{"formula": "MgS (magnesium sulfide)", "sg": "P6_3/mmc", "xc": "r²SCAN", "volume [Å³ per atom]": 18, "experiment": "MgS (Fm-3m): volume = 17.61 Å³/atom (diffraction)"}
{"formula": "CsIr4Ga2Ge2", "sg": "I4/mmm", "xc": "r²SCAN+rVV10", "volume [Å³ per atom]": 19}